* Cd4TeS3 [R3m]: hybrid DFT (HSE06) computed Eg 0.7 eV
* Ca4CuAsS3 [P63/mmc]: r2SCANh computed Eg 0.8 eV
* NaBiTiO4 [P2/c]: hybrid DFT (HSE06) computed Eg 3.5 eV
* Al2TiO5 (aluminum titanate) [C2/m]: hybrid DFT (HSE06) computed Eg 4.8 eV
* Ba2AgWO6 [I4/m]: DFT (r2SCAN) computed Eg 0.0 eV
* YCuMg3S5 [Pnnm]: hybrid DFT (HSE06) computed Eg 2.5 eV
* NiAs-type beryllium telluride: hybrid DFT (HSE06) computed Eg 0.0 eV; vs experiment: BeTe (F-43m): band gap = 2.8 eV
* Ba3Sr2(O2)4F2 [C2/m]: hybrid DFT (HSE06) computed Eg 4.1 eV
* Na2Ti4O9 (sodium tetratitanate) [P-3c1]: hybrid DFT (HSE06) computed Eg 3.9 eV
* EuSbO4 [P21/c]: DFT (r2SCAN) computed Eg 0.5 eV
* IrZn16Ge8Si8As31 [P1]: r2SCANh computed Eg 1.4 eV
* Na7TlCl8 [R-3m]: r2SCAN+rVV10 computed Eg 3.5 eV
* Hf7RuO16 [P1]: hybrid DFT (HSE06) computed Eg 2.3 eV
* Cu3VO4 (copper(I) vanadate) [Pmn21]: r2SCAN+U computed Eg 1.1 eV; vs experiment: Cu3VO4 (I-42m): optical gap = 1.17 eV (roughly, at an unstated temperature, by diffuse reflectance, on a powder)
* W2Tc2O13 [P-1]: r2SCAN+rVV10 computed Eg 1.6 eV
* Ba7Al2Se9 [P312]: hybrid DFT (HSE06) computed Eg 2.2 eV
* Zn24Be7SiTe32 [P-43m]: HSEsol computed Eg 1.5 eV
* Ga2S3 [P-4m2]: HSEsol computed Eg 3.4 eV; vs experiment: Ga2S3 (α): band gap = 3.42 eV (77 K, transmission and reflectivity)
* Sr3HfTiGeO9 [P3m1]: DFT (r2SCAN) computed Eg 3.3 eV
* orthorhombic germanium selenide: vdW-DF-cx computed Eg 0.4 eV; vs experiment: band gap = 1.2 eV (optical)
* La32O31Se8S16F [Pmm2]: hybrid DFT (HSE06) computed Eg 1.8 eV
* LaMnSi [P4/nmm]: hybrid DFT (HSE06) computed Eg 0.0 eV
* KB6 [Pm-3m]: DFT (r2SCAN) computed Eg 0.0 eV
* Zn5S3F4 [P-4m2]: DD-r2SCANH with spin-orbit coupling computed Eg 4.8 eV
* SnIr2TeSe2 [P21]: hybrid DFT (HSE06) computed Eg 0.0 eV
* In3GaO6 [Ia-3]: DD-RSH-CAM with spin-orbit coupling computed Eg 3.8 eV
* Ta2Si (ditantalum silicide) [I4/mcm]: DFT (PBEsol) computed Eg 0.0 eV; vs experiment: band gap = 0 eV (metallic, no gap)
* Na2ZnGeO4 [I-4]: hybrid DFT (HSE06) computed Eg 4.5 eV
* Gd4NiHf2O12 [P-1]: hybrid DFT (HSE06) computed Eg 2.4 eV
* GdSc23Te12Se24 [Pmm2]: hybrid DFT (HSE06) computed Eg 1.3 eV
* Y16CuGa15O48 [P-1]: r2SCANh computed Eg 2.5 eV
* RhAl (rhodium aluminide) [Pnma]: DFT (r2SCAN) computed Eg 0.0 eV